DFT results

Within r2SCAN meta-GGA, BiSc2NaO6 in R3 is found to have a mean atomic volume of 12.7 A^3/atom.
La3Au2 in R-3c was studied in PET-OMAD-S (machine-learned potential), where its mean atomic volume equals 28.7 A^3/atom.
Within DFT (PBEsol), NbU2 in I4/mmm is found to have a mean atomic volume of 19.1 A^3/atom.
Within DFT (PBEsol), MnZr5Sb3 in P6_3/mcm (no spin) is found to have a mean atomic volume of 20.2 A^3/atom.
Nb5Sb in Cmmm was studied in HSE06 hybrid DFT, where its mean atomic volume equals 18.3 A^3/atom.
When unstrained Al2CaO4 (P21/c) is measured, the volume is 12.76 Å³/atom (diffraction). Within rigid-ion Morse (force field), calcium ferrite-type Al2CaO4 (-1.5% biaxial strain in the (001) plane) is found to have a mean atomic volume of 9.2 A^3/atom.
CH5NSe2 in Pc (at 4 GPa) was studied in BEEF-vdW, where its mean atomic volume equals 12.6 A^3/atom.
AlIrNbLi in P-42m (+1.6% biaxial strain in the (100) plane) was studied in HSE06 hybrid DFT, where its mean atomic volume equals 14.8 A^3/atom.
TiZr4C4 in I4/m was studied in PET-OMAD-S (machine-learned potential), where its mean atomic volume equals 13.6 A^3/atom.
Within r2SCAN meta-GGA, AuIr3Y4 in P4/mmm is found to have a mean atomic volume of 20.7 A^3/atom.
ZrTiTa2N4 in Pmm2 (-1% biaxial strain in the (001) plane) was studied in PET-OMAD-S (machine-learned potential), where its mean atomic volume equals 10.3 A^3/atom.
TiHfMg2N4 in P1 was studied in r2SCAN meta-GGA, where its mean atomic volume equals 10.5 A^3/atom.